{"formula": "rhombohedral MgSiF6", "sg": "R-3, no. 148", "xc": "HSE06", "theoretical band gap [eV]": 10.61}
{"formula": "rhombohedral Ir5Pt4B", "sg": "R3m, no. 160", "xc": "r2SCAN", "volume [Å³/atom]": 13.9}
{"formula": "Li3H2", "sg": "R-3m", "xc": "vdW-DF-cx", "theoretical band gap [eV]": 0.00}
{"formula": "trigonal Lu2O2Te", "sg": "P-3m1, no. 164", "xc": "r2SCAN", "theoretical band gap [eV]": 0.68}
{"formula": "α-Tl2TeO3", "xc": "r2SCAN+rVV10", "density [g/cm³]": 8.28, "energy above competing phases [meV/atom]": -15, "cohesive energy [eV/atom]": 3.65}
{"formula": "tetragonal CaScCo4Si4", "sg": "P4/mmm, no. 123", "xc": "r2SCAN", "least plasma energy over polarisations [eV]": 3.49, "share of sunlight that a flat surface absorbs [%]": 46, "plasmonic quality −ε1/ε2 at 633 nm": 0.08, "reflectance at 633 nm [%]": 47, "transmittance of daylight through a film 10 nm thick [%]": 38, "contrast of the reflectance between polarisations at 633 nm [points]": 6}
{"formula": "rhombohedral CaPb2TeO6", "sg": "R-3, no. 148", "xc": "HSE06", "theoretical band gap [eV]": 4.29}
{"formula": "rhombohedral Pd3ZnSb8", "sg": "R-3, no. 148", "xc": "r2SCAN, for the best-conducting or the mean polarisation", "energy of the lowest plasmon for the best-conducting or the mean polarisation [eV]": 16.01}
{"formula": "alpha-GeSe", "xc": "vdW-DF-cx", "density [g/cm³]": 5.61, "energy above competing phases [meV/atom]": 8, "expt.": "density = 5.6 g/cm³"}
{"formula": "cubic NiTe2", "sg": "Pa-3, no. 205", "xc": "PBEsol", "theoretical band gap [eV]": 0.00, "expt.": "NiTe2 (P-3m1): band gap = 0 eV (a metal, no gap)"}
{"formula": "Sb2OS2", "sg": "P21/m", "xc": "optB86b-vdW", "net moment [μB/atom]": 0.00}
{"formula": "orthorhombic Cs2ZrO3", "sg": "Cmcm, no. 63", "xc": "DD-r2SCANH with spin-orbit coupling", "theoretical band gap [eV]": 6.86}
{"formula": "Ta6IrSi", "sg": "Pm-3", "xc": "r2SCAN", "density [g/cm³]": 16.12, "energy above competing phases [meV/atom]": 113, "cohesive energy [eV/atom]": 7.84, "states at Fermi level [per eV per atom]": 0.85}
{"formula": "LiGaAl2", "sg": "P4/mmm", "xc": "r2SCAN", "density [g/cm³]": 3.45, "cohesive energy [eV/atom]": 3.02, "states at Fermi level [per eV per atom]": 0.284}
{"formula": "orthorhombic BaAu4", "sg": "Cmcm, no. 63", "xc": "PBE, for its lowest face", "surface energy [J/m²]": 0.45, "work function [eV]": 4.06}
{"formula": "LuCl3", "sg": "Cmcm", "xc": "r2SCAN+rVV10", "density [g/cm³]": 5.11, "energy above competing phases [meV/atom]": 21, "cohesive energy [eV/atom]": 4.73, "expt.": "LuCl3 (monoclinic, C2/m): density = 3.98 g/cm³ (298 K, X-ray density)"}
{"formula": "rhombohedral SnP2Se6", "sg": "R3, no. 146", "xc": "r2SCAN", "theoretical Kane energy of the transition across the least direct gap [eV]": 0.25}
{"formula": "trigonal Mg3OsH8", "sg": "P-3m1, no. 164", "xc": "r2SCAN", "volume [Å³/atom]": 8.8}
{"formula": "monoclinic BeICl", "sg": "C2/c, no. 15", "xc": "r2SCAN+rVV10", "net moment [μB/atom]": 0.00}
{"formula": "half-Heusler HfPdSn", "sg": "F-43m", "xc": "r2SCAN", "bulk modulus [GPa]": 135}
{"formula": "K2RhP2", "sg": "Cmcm", "xc": "r2SCAN+rVV10", "spin polarisation of the current, negative for the minority spin [%]": 0.0, "root-mean-square Fermi velocity [10⁵ m/s]": 3.24, "lowest plasma frequency of any direction [eV]": 0.83, "resistivity times mean free path [10⁻¹⁶ Ω m²]": 32.8, "resistivity times mean free path, along the best axis [10⁻¹⁶ Ω m²]": 12.7, "resistivity times mean free path, along the worst axis [10⁻¹⁶ Ω m²]": 190.1}
{"formula": "trigonal Y2IrI2", "sg": "P-3m1, no. 164", "xc": "r2SCAN+rVV10", "density [g/cm³]": 6.68, "energy above competing phases [meV/atom]": 70, "cohesive energy [eV/atom]": 5.05, "states at Fermi level [per eV per atom]": 0.56}
{"formula": "NaLi3I4", "sg": "R-3m", "xc": "r2SCAN+rVV10", "volume [Å³/atom]": 28.1}
{"formula": "monoclinic LiAgNb2O6", "sg": "Cc, no. 9", "case": "gap: HSE06, wavelength: 1310, thickness: 500", "xc": "r2SCAN+rVV10 with independent particles and HSE06's gap, at long wavelengths", "long-wave refractive index by independent particles": 2.31, "long-wave birefringence by independent particles": 0.052}
{"formula": "tetragonal SrTiN2", "sg": "P4/nmm, no. 129", "xc": "r2SCAN", "volume [Å³/atom]": 14.5}
{"formula": "orthorhombic WS2", "sg": "Pnnm, no. 58", "xc": "r2SCAN+rVV10", "energy of formation [eV/atom]": -0.53, "expt.": "WS2 (P63/mmc): formation enthalpy = -259.4 kJ/mol (thermochemical tables)"}
{"formula": "tetragonal Tl2PdCl4", "sg": "P4/mmm, no. 123", "xc": "r2SCAN+rVV10", "density [g/cm³]": 5.26, "energy above competing phases [meV/atom]": 11, "cohesive energy [eV/atom]": 3.07}
{"formula": "Fe2CoCu2Al4", "sg": "I4/mmm", "xc": "r2SCAN", "energy of formation [eV/atom]": -0.26}
{"formula": "RbBe2F5", "sg": "P31m", "xc": "r2SCAN, for one domain at 0 K", "size of the longitudinal piezoelectric coefficient d along c [pC/N]": 6.9}
{"formula": "Y2Ti2O7", "sg": "P21", "xc": "r2SCAN", "volume [Å³/atom]": 11.7, "expt.": "Y2Ti2O7 (Fd-3m): volume = 11.70 Å³/atom (293 K, diffraction)"}
{"formula": "BiSbO3", "sg": "P41", "xc": "r2SCAN", "net moment [μB/atom]": 0.00}
{"formula": "hexagonal PbTe", "sg": "P63/mmc, no. 194", "xc": "HSE06", "theoretical band gap [eV]": 0.99, "expt.": "PbTe (Fm-3m): band gap = 0.31 eV (direct)"}